Computed values

According to r²SCAN+U, tetragonal Li₂MnHfO₄ in P4₁ has an atomic volume of 10.5 Å³ per atom. According to r²SCAN+U, NaBa8Cu3(AsO4)7(SO4) in P1 has an atomic volume of 17.4 Å³ per atom. According to r2SCAN, monoclinic Sr₂FeWO₆ has an atomic volume of 12.4 Å³ per atom. Experiment gives it a volume of 12.57 Å³/atom (diffraction). According to r2SCAN, monoclinic OsSi₂P₄ in P2₁ has an atomic volume of 16.4 Å³ per atom.